r²SCAN run on WSiC2 in R3m, (11-20)-oriented surface, 6.2 Å film finished: ionisation energy = 4.7 eV
GGA-PBEsol run on NiAs2 (nickel diarsenide) in C2/c, (001)-oriented surface, 10.5 Å film finished: mean NN distance = 2.276 angstrom, extent of the slab's atomic coordinates along the surface normal = 9.286 angstrom, shortest interatomic distance = 2.232 angstrom
LAK run on skippenite (Bi2Se2Te) (remark: doubtful: it includes the strain energy of another functional's geometry) finished: formation energy per atom = -0.2 eV/atom; vs measured: formation enthalpy = -128 kJ/mol, or -0.265 eV/atom
rVV10 run on B2NP in R3m, (11-20) surface, 7.2 Å film (remark: doubtful: it includes the strain energy of another functional's geometry) finished: surface formation energy = 0.7 J/m2
HSE06@PBE run on SiSe2 (silicon diselenide) in I-42d, (110)-oriented surface, 10.6 Å film finished: calculated energy gap = 2.9 eV; vs measured: bulk SiSe2 (phase not stated): band gap = 2.4 eV
GGA-PBE run on FePdAs2Se2 in P21, (100) surface, 17.5 Å film (remark: doubtful) finished: electron work function = 4.7 eV
GGA-PBE run on ordered W0.5Mo0.5Ge0.5Si1.5 in Amm2, (010)-oriented surface, 9.1 Å film (remark: doubtful: it includes the strain energy of another functional's geometry) finished: surface formation energy = 2.0 J/m2
LDA run on ScGaS3 in P3m1 finished: formation energy per atom = -1.5 eV/atom
LDA run on Al6PAs5 in Cm, Sb substituting for As (SbAs) (site 3 of 5), 1 in 10 finished: unit-cell parameter a = 20.75 angstrom, unit-cell parameter b = 3.997 angstrom, cell length c = 6.925 angstrom, average of the 4 shortest interatomic distances from the doping site = 2.574 angstrom, relative change in mean atomic volume = 2.187 %
WC run on hcp Re in P63/mmc, (11-20) surface, 9.7 Å film finished: electron work function = 4.5 eV; vs measured: work function = 5.08 eV (single crystal, (11-20) face, clean surface, field emission)
GGA-PBE run on NbSSe, Bi substituting for Nb (BiNb) in a sheet, 25% Bi finished: electronic DOS in a window of about ±0.4 eV centered on the Fermi energy = 0.406 states/eV per atom
GGA-PBE run on C11b tungsten disilicide finished: unit-cell parameter a = 3.228 angstrom, cell length c = 7.864 angstrom, crystallographic density Dx = 9.729 g/cm^3, mean NN distance = 2.611 angstrom, shortest interatomic distance = 2.603 angstrom; vs measured: a = 3.211, c = 7.829 Å (C11, tetragonal), density = 9870 kg/m³ (C11b)
GGA-PBEsol run on CdH2O2, N substituting for O (NO) in a sheet, 1 in 14 finished: largest atomic spin magnetic moment = 0.207 Bohr magnetons
rSCAN run on HfSiO4 (hafnium orthosilicate) in Cmmm finished: calculated minimum direct band gap = 2.441 eV
GGA-PBEsol run on TiTa in Cmmm, (010) surface, 6.9 Å film finished: electron work function = 4.8 eV
HSE06@PBE run on BiSbSe3 in Cc, (010) surface, 11.2 Å film finished: E_vac − E_CBM = 3.8 eV
GGA-PBE run on KInSn in F-43m finished: unit-cell parameter a = 7.488 angstrom
revPBE run on zinc-blende Sn0.5Ge0.5, neutral Sn vacancy defect (VSn), 32-atom cell, Sn-rich finished: formation energy E_f = 2.6 eV
SevenNet-l3i5 (machine-learned potential) run on GaB₂AsSb₂ in P3m1, #156, substitutional Zn impurity at the B site (next to 3 As and 1 Sb), 1 in 8 finished: substitutional energy = -0.5 eV
LDA run on GeSb2Te4 (GST124) in R3m, ultrathin sheet, 1 layer (remark: doubtful: it includes the strain energy of another functional's geometry) finished: formation energy per atom = 0.0 eV/atom
GGA-PBEsol run on ordered Ta0.5Nb0.5As0.5P0.5 in Imm2, (100)-oriented surface, 10.1 Å film finished: surface formation energy = 2.7 J/m2
GGA-PBE run on A15 Ti3Ir in Pm-3n, neutral Ti vacancy, 32-atom cell, Ir-rich finished: formation energy E_f = 1.4 eV
r²SCAN run on LaTiGe2 in Cmcm, (001)-oriented surface, 10.4 Å film finished: calculated energy gap = 0.0 eV
GGA-PBE run on Nb5Te4 in I4/m, (001)-oriented surface, 5.4 Å film finished: electronic DOS in a window of about ±0.2 eV centered on the Fermi energy = 0.746 states/eV per atom
GGA-PBEsol run on CsCl-type cesium bromide in Pm-3m finished: Hill shear modulus = 9.52 GPa, polycrystalline Young's modulus (Hill) = 23.79 GPa, C11 = 31.20 GPa, C12 = 8.15 GPa, C44 = 8.38 GPa, νH = 0.249; vs measured: shear modulus = 8.8 GPa (cubic, 293 K, polycrystal average from single-crystal data), Young's modulus = 22.2 GPa (polycrystal, 300 K, Hill average computed from single-crystal elastic constants), C11 = 30.7 GPa (CsCl type, single crystal, 298 K), C12 = 10.35 GPa (single crystal, 4.2 K), C44 = 7.49 GPa, Poisson's ratio = 0.266 (CsCl structure, 293 K, Hill average of single-crystal constants, ultrasonic pulse)
GGA-PBEsol run on InAlO3 in Cm finished: cell volume per atom = 11 A^3/atom
r²SCAN run on FePtNi6 in P4/mmm, neutral Fe-on-Ni antisite defect (FeNi) (next to 8 Ni and 4 Pt), 32-atom cell finished: electronic DOS in a window of about ±0.4 eV centered on the Fermi energy = 0.873 states/eV per atom, spin polarization near the Fermi level = -63.96 %, net spin magnetic moment per cell = 33.38 Bohr magnetons, largest atomic spin magnetic moment = 3.175 Bohr magnetons
GGA-PBEsol run on WPb2 in P6_222, (11-20)-oriented surface, 10.2 Å film finished: electron work function = 3.9 eV
GGA-PBE run on HfTi2N3 in I4/mmm, (110)-oriented surface, 8.7 Å film finished: electron work function = 2.4 eV
LDA run on GeTe (germanium monotelluride), thin film exposing the (100) face, about 12 Å thick finished: E_vac − E_CBM = 4.0 eV
GGA-PBE run on PbSiC2 in P-4m2, neutral Pb interstitial, 32-atom cell finished: maximum host-atom displacement = 2.368 angstrom
LAK run on ordered Ga0.4Al0.6As in R3m, (11-20)-oriented surface, 8.1 Å film (remark: doubtful: it includes the strain energy of another functional's geometry) finished: surface formation energy = 0.8 J/m2